Calculated properties

| formula | space group | system | theory | remark | result | measured |
|---|---|---|---|---|---|---|
| tetragonal Fe$_2$RuPb$_3$O$_9$ | #123 | - | vdW-DF-cx | doubtful: it includes the strain energy of another functional's geometry | ΔH$_f$ -1.40 eV per atom | - |
| Zr2PtPd | P21/m | - | MACE-MPA-0 (machine-learned potential) | - | cell volume per atom 19.3 Å^3/atom | - |
| BaIrCu2 | R-3m | - | GGA-PBEsol | - | K$_0$ 81 GPa | - |
| trigonal Pb$_3$Ge$_3$S$_2$Se$_4$ | #164 | - | HSE06 hybrid DFT | - | cell volume per atom 24.8 Å^3/atom | - |
| trigonal Ag$_2$MgBaAs$_2$O$_8$ | #147 | - | GGA-PBEsol | - | electron effective mass m* 0.33 m0 | - |
| trigonal VLiNaF$_6$ | #149 | - | HSE06 hybrid DFT | - | maximum spin magnetic moment on a single atom 1.030 Bohr magnetons | - |
| C12H8AgN5O3 | C2 | at 4 GPa | HSE06+D3(BJ) | - | computed energy band gap 2.96 eV | - |
| tetragonal Cu$_8$Co | #139 | - | HISS | - | near-Fermi-level density of states (DOS, window half-width ≈ 0.2 eV) 0.231 states/eV per atom; spin polarisation in the vicinity of the Fermi level -5.86 %; maximum spin magnetic moment on a single atom 1.942 Bohr magnetons | - |
| FeCoPtNi | Pmmm | -0.5% biaxial strain in the (001) plane | GGA-PBEsol | doubtful | mean magnitude of the group velocity on the Fermi surface 3.601 10⁵ m/s | - |
| tetragonal Ni$_3$Pt$_4$Cu | #139 | - | AM05 | - | net magnetization 0.42 μB per atom | - |
| ZrGeO4 | I-4m2 | - | OFR2 | - | cell volume per atom 12.5 Å^3/atom | ZrGeO4 (I41/a): volume 10.41 Å³/atom (diffraction) |
| tetragonal Al$_3$Cr$_4$ | #139 | biaxial ε$_∥$ = -0.8%, (001) plane | r2SCAN meta-GGA | doubtful | lattice constant a 2.969 Å; cell parameter along the c axis 21.10 Å; density ρ 5.161 g/cm^3; mean distance to the closest neighbouring atom 2.532 Å; distance from aluminum to the closest atom in its first coordination shell 2.569 Å; longest Al–neighbour distance in the first coordination sphere 3.249 Å | - |
| tetragonal PtRh$_2$Y$_3$ | #123 | - | r2SCAN meta-GGA | - | ΔH$_f$ -1.03 eV per atom | - |
| orthorhombic barium orthostannate | #70 | - | AM05 | doubtful: it includes the strain energy of another functional's geometry | ΔH$_f$ -2.26 eV per atom | - |
| rhombohedral Pd$_6$Se | #166 | -2% axial strain in the [1-100] direction | r2SCAN meta-GGA | - | energy relative to the unstrained structure 0.465 meV/atom; uniaxial stress (tension positive) -0.695 GPa | - |
| cristobalite-type germanium dioxide | #92 | biaxial ε$_∥$ = +0.8%, (100) plane | MACE-MPA-0+D3(BJ) (machine-learned potential) | - | cell volume per atom 15.1 Å^3/atom | unstrained GeO2 (P42/mnm): volume 9.23 Å³/atom (diffraction) |